Calculated properties

Crystal	Space group	System	measured	Method	Remark	Result
Cu2ZnSiSeS3	Cm	-	-	the study of doping limits (r²SCAN, against HSE06's band edges)	-	n-type doping limit below the CBM 1.45 eV; p-type Fermi level limit above Ev 0.18 eV
dmitryivanovite (CaAl2O4)	-	-	volume = 12.76 Å³/atom (diffraction)	r2SCAN	-	mean atomic volume 12.5 Å³ per atom
SrGdBi	P4/nmm	-	-	r²SCAN+rVV10	-	computed bandgap energy 0.00 eV
chalcopyrite AgAlSe2	-	-	band gap = 2.5 eV	HSE06	-	computed Eg^dir 2.35 eV
Ti4C3O	R-3m	-	-	r2SCAN	−1.54 eV on another face	adsorption energy E_ads of N at the r2SCAN level -0.71 eV
CdThMo3O12	P63/m	-	-	HSE06	-	computed Eg^dir 5.32 eV; crystal density 4.99 g/cm3; decomposition energy (negative if stable) -7 meV atom⁻¹
Ti3Mn2Au	P-3m1	-	-	r2SCAN	-	mean atomic volume 15.9 Å³ per atom
MnCo5Al4	R-3m	-	-	r2SCAN	the magnetic order is undecided	maximum local moment m_max 3.23 μB; spontaneous magnetization 0.00 T; absolute value of the spin polarization at EF 0.00 %; energy gain of the FM state over the most stable alternative spin configuration -3 meV per magnetic atom
Sr6Ru3O14	P3	-	-	r²SCAN+rVV10	-	mean atomic volume 15.1 Å³ per atom
(110) NaGe2N3 surface	Cmc21	-	-	HSE06, as a correction to r²SCAN+rVV10	-	HSE06 depth of the valence band maximum below the vacuum level 5.61 eV; EA (HSE06, most stable surface) 1.54 eV
(01-11) Fe5Ge surface	P-3m1	-	-	r²SCAN+rVV10	-	work function Φ 4.06 eV
TiMo3	Immm	-	-	RPBE	-	adsorption energy of atomic hydrogen at the GGA-RPBE level -0.74 eV
(131) Y3Ge7 surface	Cmmm	-	-	r2SCAN	-	surface formation energy 0.81 J/m^2
Pb16MnZr15O48	P1	-	-	r2SCAN	the magnetic order is undecided	total magnetic moment per atom 0.04 μB/atom
Ti3NbGe2C2	P3m1	-	-	r2SCAN	-	modulus of elasticity in shear 103 GPa; tensile modulus 258 GPa
(101) Y4Ga2O surface	I4/mmm	-	-	r²SCAN+rVV10	-	surface formation energy 1.26 J/m^2
Ca2MnIr3	R-3m	-	-	r2SCAN	-	ΔEf -0.50 eV per atom
Mg6HfS8	Fm-3m	-	-	r2SCAN	-	Wulff shape elongation 1; flatness of the minimum-surface-energy crystal shape 1; largest {hkl} Wulff area fraction 100 %; area-averaged γ of the equilibrium crystal shape (ECS) 0.522 J/m^2; 5 nm particle formation energy -1.607 eV per atom
diamond-cubic Ge	-	Zn_i	-	r²SCAN, against HSE06's band edges	-	donor energy level below the bottom of the conduction band 0.54 eV; depth ΔE of the deepest defect level from the closer of Ec and Ev 0.22 eV
Cs3Tb2Br9	R-3c	-	-	r²SCAN+rVV10	-	ΔEf -2.17 eV per atom
CdGaSbS	Pca21	-	-	HSE06	-	computed bandgap energy 1.41 eV
KNdO2	R-3m	-	-	HSE06	-	mean atomic volume 17.8 Å³ per atom
(101) LiDy2Pd5 surface	I4/mmm	-	-	the study of adsorption in BEEF-vdW (on RPBE's structures)	-	standard deviation of the hydrogen adsorption energy over the BEEF-vdW ensemble 0.19 eV
Nb3Mo2O12	Pbcn	-	-	r2SCAN	-	ΔEf -2.44 eV per atom
Cu7Ge	Fm-3m	-	-	r2SCAN	-	modulus of elasticity in shear 48 GPa; tensile modulus 130 GPa
(10-14) L11 AgSbTe2 surface	-	-	-	r²SCAN+rVV10	-	work function Φ 4.38 eV
Cu15ZnAl4	P4/mmm	-	-	r2SCAN	-	bulk modulus 151 GPa
ordered RbTe0.5S0.5	Pnma	-	-	HSE06	-	computed bandgap energy 2.70 eV
(110) Mg6Cu16Si7-type Hf6Ni16Ge7 surface	-	-	-	RPBE	on the Hf2Ni8Ge3 side of (110), with the saddle 0.53 eV below the gas	RPBE energy barrier for dissociative chemisorption of H2O(g) 0.00 eV
(001) GdNi2Cd surface	Pmma	-	-	RPBE	-	adsorption energy of atomic hydrogen at the GGA-RPBE level -0.25 eV; adsorption energy of atomic oxygen at the GGA-RPBE level -1.51 eV; ΔE_H* − ΔE_O* (RPBE) 1.27 eV
Na2Te4O9	P-1	-	-	r2SCAN	-	crystal density 4.96 g/cm3; decomposition energy (negative if stable) -12 meV atom⁻¹; cohesion energy 3.76 eV per atom
(10-1) Hg3Cd8RuTe12 surface	P1	-	-	r²SCAN+rVV10	-	surface formation energy 0.34 J/m^2